formula  space group  system  theory  remark  result  experiment
B1 NbC  -  -1.6% equibiaxial strain in (110)  WC  -  mean density of states in a window of roughly ±0.2 eV centred on E_F 0.361 states/eV per atom; Fermi velocity averaged over the Fermi surface 8.094 10⁵ m/s  -
Ti5Co2  C2/c  under 5 GPa  r2SCAN  doubtful: the cell's symmetry or starting geometry may have kept it from a lower structure  mean density of states in a window of roughly ±0.4 eV centred on E_F 0.927 states/eV per atom  -
TiVO4  Pmc21  -  r2SCAN  -  net magnetization 0.17 μ_B/atom  -
NbSiC2  P63mc  -  SCAN  -  atomic volume 12.4 Å3/atom  -
PuIr3B2  P6/mmm  -  HSE12s  -  mean density of states in a window of roughly ±0.2 eV centred on E_F 0.276 states/eV per atom; spin polarisation of the electronic states near the Fermi level 37.76 %; maximum local spin moment 5.049 μB  -
CaMnAsH  P4/nmm  -  HSE06  -  calculated band gap 0.00 eV  -
KHCl2  I4/mcm  -  LDA  -  atomic volume 21.0 Å3/atom  -
Ta2Si  I4/mcm  -1.6% [100] uniaxial strain  OFR2  -  mean density of states in a window of roughly ±0.2 eV centred on E_F 0.540 states/eV per atom  -
PbO2  I4_1/amd  +1% equibiaxial strain in (100)  MACE-MPA-0 (machine-learned potential)  -  atomic volume 16.9 Å3/atom  unstrained PbO2 (P42/mnm): volume 13.88 Å³/atom (diffraction)
La4Ir3Ge  Pmm2  -  LDA  -  mean density of states in a window of roughly ±0.2 eV centred on E_F 0.622 states/eV per atom  -
TeS  P1  at 2 GPa  PET-OMAD-S (machine-learned potential)  -  atomic volume 24.3 Å3/atom  -
Ge3P4  P-43m  -  PET-OMat-S (machine-learned potential)  -  ΔE_f 0.03 eV per atom  -
WCo4Al3  I4/mmm  -  r2SCAN+rVV10  -  net magnetization 0.38 μ_B/atom  -
Hf2FeCo6  C2/m  +3% equibiaxial strain in (010)  WC  -  calculated band gap 0.00 eV  -
In2GaAs3  Immm  -  MS-PBEl  doubtful: it includes the strain energy of another functional's geometry  ΔE_f -0.01 eV per atom  -
Cd3N  P-6m2  -  r2SCAN  -  calculated band gap 0.00 eV  -